DFT results

## Nb5CN4 (R-3m), under 3 GPa pressure
PET-OMAD-S (machine-learned potential) results
cell volume per atom: 10.5 A^3/atom

## ordered MoSe1.5Te0.5 (P3m1)
MACE-MPA-0+D3(BJ) (machine-learned potential) results
cell volume per atom: 21.3 A^3/atom

## PbSi2 (C2/m)
DFT (LDA) results
cell volume per atom: 24.3 A^3/atom

## ZnCdMg2O4 (R-3m)
MACE-MPA-0 (machine-learned potential) results
cell volume per atom: 10.7 A^3/atom

## ordered InSe0.5S0.5 (R3m)
PBE+D3(BJ) results
cell volume per atom: 27.8 A^3/atom

## Zr2BiKO6 (C2/m), under biaxial strain of -0.75% in the (010) plane
DFT-r2SCAN results
cell volume per atom: 18.1 A^3/atom

## KLaAl2As2 (Pm)
PBE+D4 results
cell volume per atom: 31.0 A^3/atom

## body-centered tetragonal zinc oxide
SevenNet-l3i5+D3(BJ) (machine-learned potential) results
cell volume per atom: 12.7 A^3/atom
measured: ZnO (P63mc): volume = 11.90 Å³/atom (298 K, diffraction)

## TaNbO5 (Pm), -1% uniaxial strain along [001]
PET-OMat-S (machine-learned potential) results
cell volume per atom: 14.2 A^3/atom

## ordered Si0.5Ge0.5 (Cm)
GFN1-xTB (tight binding) results
cell volume per atom: 23.1 A^3/atom

## PbNiCu2S4 (I-4), +1.6% uniaxial deformation along [001]
DFT-PBEsol results
cell volume per atom: 19.1 A^3/atom

## SnNiCuPd (F-43m), under 5 GPa pressure
PET-OMAD-S (machine-learned potential) results
cell volume per atom: 13.7 A^3/atom

## NiAsSe (P213), at 4 GPa
SevenNet-l3i5 (machine-learned potential) results
cell volume per atom: 16.2 A^3/atom
measured: NiAsSe (P213) at ambient pressure: volume = 16.66 Å³/atom (diffraction)

## Sc3GaO6 (R3), under biaxial strain of -1% in the (0001) plane
DFT-r2SCAN results
cell volume per atom: 11.1 A^3/atom

## NbLaSr2O6 (Pmm2)
DFT-PBEsol results
cell volume per atom: 17.1 A^3/atom

## TaNSe (P21/c), -1.6% uniaxial strain along [010]
DFT-PBEsol results
cell volume per atom: 14.3 A^3/atom

## cubic double perovskite barium magnesium tungstate
PET-MAD-S 1.6 (machine-learned potential) results
cell volume per atom: 13.3 A^3/atom
measured: volume = 13.32 Å³/atom (diffraction)

## WMoRu3Co3 (Pm)
DFT-PBE results
cell volume per atom: 13.0 A^3/atom

## VNbTa2Si2 (P3m1)
PET-OMat-S (machine-learned potential) results
cell volume per atom: 16.9 A^3/atom

## ordered In0.5Al0.5N (Cm), under biaxial strain of +2.4% in the (100) plane
DFT-r2SCAN results
cell volume per atom: 13.2 A^3/atom

## GaInPSb (Pmm2)
DFT-PBEsol results
cell volume per atom: 26.8 A^3/atom

## WMoO5 (Amm2)
DFT-PBE results
cell volume per atom: 13.5 A^3/atom

## ordered Ga0.5Al0.5As (Cm)
r²SCAN+D3(BJ) results
cell volume per atom: 22.5 A^3/atom

## B4NPAs2 (R3m)
DFT-PBE results
cell volume per atom: 11.5 A^3/atom